[GGA-PBEsol] Cs3TaSe3Te (Cmc2_1, No. 36), on the lattice of Rb3TaSe3Te: calculated smallest direct gap = 2.004 eV
[MS0] In5GaAlN7 (R3m, No. 160), -1.5% uniaxial strain along [0001]: calculated smallest direct gap = 0.899 eV
[DFT-LDA] Ge4SSe2Te (Pm), +3% shear strain between [010] and [100]: calculated smallest direct gap = 0.628 eV
[GLLB-SC] Pb4GeS5 (I4): calculated smallest direct gap = 1.340 eV
[HSE] NaAg3C4N4S4 (P1): calculated smallest direct gap = 3.971 eV
[PBE0-1/3] ordered CdS0.25Se0.5Te0.25 (P-4m2, No. 115), +1% uniaxial strain along [001]: calculated smallest direct gap = 2.566 eV
[HSE06+D3(BJ)] C4HN5 (P2_1/c, No. 14), +0.5% uniaxial strain along [100]: calculated smallest direct gap = 5.175 eV
[PBEsol+D3(BJ)] CI3F (Pnma): calculated smallest direct gap = 1.614 eV
[PBE0] ordered Zn0.25Cd0.75S0.25Te0.75 (P3m1, No. 156): calculated smallest direct gap = 1.519 eV
[r²SCAN] CdLaCuAsP (Cm, No. 8): calculated smallest direct gap = 1.049 eV
[HSE] gallium(II) bromide (GaBr2) (C2/m, No. 12), at 6 GPa: calculated smallest direct gap = 3.533 eV, directionally averaged hole effective mass (harmonic mean) = 0.632 mₑ, median energy of optical transitions = 7.793 eV
[GAM] Au2SiO3 (P2_1/m, No. 11): calculated smallest direct gap = 1.219 eV
[HSE] Rb2Na2AuBr2Cl (P2/m, No. 10): calculated smallest direct gap = 3.025 eV
[evGW@r2SCAN] beta-quartz silicon dioxide: calculated smallest direct gap = 9.963 eV; vs experiment: SiO2 (P42/mnm): optical gap = 8.75 eV (single crystal, 290 K, optical absorption threshold)
[PBEsol+D3(BJ)] ordered K0.5Na0.5SrCl3 (R3, No. 146): calculated smallest direct gap = 5.409 eV
[GGA-PBEsol] Al2TeO6 (P-31m, No. 162), -1.5% biaxial strain in the (11-20) plane: calculated smallest direct gap = 1.836 eV